{"formula": "CsCl-type FeSi", "case": "+1.5% biaxial strain in the (111) plane, other dimensions held", "xc": "vdW-DF3-opt2", "energy relative to the unstrained structure [meV/atom]": 7.674, "mean in-plane stress (negative in compression) [GPa]": 7.583}
{"formula": "C5H10N2O6", "sg": "P21", "case": "at 4 GPa", "xc": "CHGNet 0.3.0+D3(BJ) (machine-learned potential)", "remark": "doubtful: it relaxed to a cell whose proportions differ from the given one's by over 8%", "lowest optical phonon frequency at Γ (imaginary shown as negative) [cm^-1]": 48.15}
{"formula": "Nb5Mo4", "sg": "P-3m1", "xc": "HISS", "DOS near EF (about ±0.2 eV) [states/eV per atom]": 0.579}
{"formula": "TiMnRuAl", "sg": "F-43m", "case": "spins up-up-down-down", "xc": "r2SCAN meta-GGA", "remark": "doubtful: it includes the strain energy of another functional's geometry", "E − E(FM start) [meV per Mn atom]": 63.24}
{"formula": "CrPt6Cu", "sg": "Fm-3m", "case": "at 4 GPa", "xc": "DFT (PBEsol)", "remark": "doubtful", "DOS near EF (about ±0.2 eV) [states/eV per atom]": 1.099}
{"formula": "Al2B5N4P3", "sg": "R3m", "xc": "GFN1-xTB (tight binding)", "DOS near EF (about ±0.4 eV) [states/eV per atom]": 0.091}
{"formula": "MoCoGe", "sg": "P6_3mc", "case": "at 6 GPa", "xc": "PET-OMat-S (machine-learned potential)", "volume per atom [Å^3/atom]": 13.3}
{"formula": "ZnIrF6", "sg": "P-31c", "xc": "DFT-LDA", "computed band gap [eV]": 0.00}
{"formula": "Co3CuAl3", "sg": "R3m", "case": "+3% uniaxial strain along [0001], other dimensions held", "xc": "PET-OMat-S (machine-learned potential)", "energy relative to the unstrained structure [meV/atom]": 8.512, "uniaxial stress σ (positive in tension) [GPa]": 6.844}
{"formula": "Ce2N2Cl5", "sg": "Cmmm", "case": "at 2 GPa", "xc": "HSE06 hybrid DFT", "computed band gap [eV]": 0.00}
{"formula": "RbFeF6", "sg": "R-3m", "xc": "MS-B86bl", "formation energy from the elements [eV/atom]": -2.04}
{"formula": "C12H12Br2Cl2CuN2", "sg": "P-1", "xc": "MVS", "largest atomic spin magnetic moment [μB]": 0.501}
{"formula": "AgGaS2", "sg": "P3m1", "case": "+3% uniaxial strain along [11-20], other dimensions held", "xc": "GW (G0W0@HSE06)", "computed lowest direct band-gap energy E_dir [eV]": 1.968, "measured": "unstrained AgGaS2 (I-42d): band gap 2.64 eV (optical absorption edge)"}
{"formula": "Ir2Pt3", "sg": "R-3m", "xc": "r2SCAN meta-GGA", "computed band gap [eV]": 0.00}
{"formula": "NaLiTa2O6", "sg": "R3", "case": "R3 order with 50% unlike pairs", "xc": "GW (G0W0@r2SCAN)", "computed band gap [eV]": 4.25}
{"formula": "MnFe5Ga4", "sg": "P4/mmm", "case": "+2.25% shear strain between [100] and [001]", "xc": "OFR2", "computed band gap [eV]": 0.00}
{"formula": "Pt4Zr4CN", "sg": "C2/m", "xc": "DFT (PBEsol)", "volume per atom [Å^3/atom]": 17.4}
{"formula": "Hf3ZrO2Te2", "sg": "P3m1", "case": "on the lattice of Hf3ZrC2Te2", "xc": "MACE-MPA-0 (machine-learned potential)", "shear modulus (VRH average) [GPa]": 50.58, "Hill-averaged Young's modulus [GPa]": 135.8, "elastic tensor component C11 [GPa]": 187.5, "elastic tensor component C12 [GPa]": 109.4, "elastic tensor component C13 [GPa]": 121.0, "elastic tensor component C33 [GPa]": 218.8}
{"formula": "Cs2NpCl6", "sg": "Fm-3m", "xc": "DFT (PBEsol)", "volume per atom [Å^3/atom]": 32.6}
{"formula": "Cs2PbTe2", "sg": "Ibam", "case": "+2.4% biaxial strain in the (001) plane", "xc": "evGW@r2SCAN", "computed lowest direct band-gap energy E_dir [eV]": 2.814}
{"formula": "monoclinic tetrathiafulvalene (C6H4S4)", "case": "+1.5% biaxial strain in the (001) plane", "xc": "r2SCAN+D3(BJ)", "longest H bond length in the first coordination shell [Å]": 1.081}
{"formula": "monoclinic BaBiO3", "sg": "C2/m", "case": "+3% uniaxial strain along [001]", "xc": "r2SCAN meta-GGA", "energy relative to the unstrained structure [meV/atom]": 7.197, "uniaxial stress σ (positive in tension) [GPa]": 4.707}
{"formula": "ordered CdTe0.75S0.25", "sg": "Pm-3m", "xc": "SCAN", "formation energy from the elements [eV/atom]": -0.34}
{"formula": "NbHfSTe3", "sg": "P3m1", "xc": "HISS", "DOS near EF (about ±0.2 eV) [states/eV per atom]": 0.516}
{"formula": "W2AgTe4", "sg": "P3m1", "case": "on the lattice of Nb2AgTe4", "xc": "DFT-LDA", "DOS near EF (about ±0.2 eV) [states/eV per atom]": 0.552}
{"formula": "In7P4As3", "sg": "R3m", "case": "R3m order with 29% unlike pairs", "xc": "r2SCAN meta-GGA", "orientationally averaged effective hole mass (harmonic average) [m0]": 0.117}
{"formula": "Co2Pd4Ni3", "sg": "C2/m", "xc": "PBEsol+DMFT", "max. long-lived d moment (PM state) [μB]": 1.620, "largest unscreened (instantaneous) d-shell local moment [μB]": 1.901, "mass enhancement factor": 3.503}
{"formula": "Ti3MoSi4", "sg": "Pm", "xc": "r2SCAN meta-GGA", "DOS near EF (about ±0.2 eV) [states/eV per atom]": 0.535}
{"formula": "Mn3Co", "sg": "P6_3/mmc", "xc": "r2SCAN meta-GGA", "computed band gap [eV]": 0.00}
{"formula": "Ba2LaTaO6", "sg": "R-3", "xc": "r2SCAN meta-GGA", "volume per atom [Å^3/atom]": 16.2}
{"formula": "cubic perovskite KCdF3", "case": "on the lattice of RbCdF3", "xc": "r2SCAN+rVV10", "photon energy at which the absorption coefficient reaches 10 μm⁻¹ [eV]": 5.869, "589 nm reflectivity [%]": 3.685, "n at 589 nm": 1.475, "absorption index k at 589 nm": 0.000, "n at 193 nm": 1.725, "absorption index k at 193 nm": 0.290, "measured": "unstrained KCdF3 (Pnma): refractive index 1.46 (at 589 nm)"}
{"formula": "Nb2CoNiSi2", "sg": "R-3m", "xc": "DFT (PBEsol)", "remark": "without LO-TO splitting", "highest phonon wavenumber at q = 0 (without LO–TO splitting) [cm^-1]": 347}